Computed values

1. C₂CrTi (R3̄m, #166), -3.6% uniaxial strain along [0001], other dimensions held: PET-OMat-S (machine-learned potential) (remark: without LO-TO splitting) highest zone-center phonon frequency 720 cm-1
2. Zn3InAlO6 (R3m): PET-MAD-S 1.6 (machine-learned potential) (remark: without LO-TO splitting) highest zone-center phonon frequency 716 cm-1
3. magnesium hafnate (MgHfO₃) (Pm3̄m, #221): AM05 (remark: without LO-TO splitting) highest zone-center phonon frequency 665 cm-1
4. cubic perovskite RbZnF3 (Pm-3m): DFT-PBEsol (remark: without LO-TO splitting) highest zone-center phonon frequency 375 cm-1
5. MnWAl2 (P4/mmm): PET-OMat-S (machine-learned potential) (remark: without LO-TO splitting) highest zone-center phonon frequency 353 cm-1
6. δ-tungsten mononitride, on the lattice of WC: DFT-PBE (remark: without LO-TO splitting) highest zone-center phonon frequency 452 cm-1
7. tetrataenite (FeNi), +1.6% uniaxial strain along [001]: SevenNet-0 (machine-learned potential) (remark: without LO-TO splitting) highest zone-center phonon frequency 281 cm-1
8. gamma-magnesium silver antimonide, +2.4% biaxial strain in the (001) plane, other dimensions held: MACE-MPA-0 (machine-learned potential) (remark: without LO-TO splitting) highest zone-center phonon frequency 138 cm-1
9. NbV (Pm3̄m, #221), on the lattice of NbW: DFT-PBEsol (remark: without LO-TO splitting) highest zone-center phonon frequency 214 cm-1
10. Cu₂O₂Sr (I4₁/amd, #141), +0.8% biaxial strain in the (001) plane: DFT-PBE (remark: without LO-TO splitting) highest zone-center phonon frequency 579 cm-1
11. In₂N₆Sc₃Y (C2/m, #12): PET-OMAD-S (machine-learned potential) (remark: without LO-TO splitting) highest zone-center phonon frequency 604 cm-1
12. wurtzite InSb (P63mc), -1% biaxial strain in the (11-20) plane: DFT-PBE (remark: without LO-TO splitting) highest zone-center phonon frequency 169 cm-1; vs experiment: unstrained InSb (zinc blende, F-43m): highest zone-centre phonon 180 cm⁻¹ (Raman spectroscopy)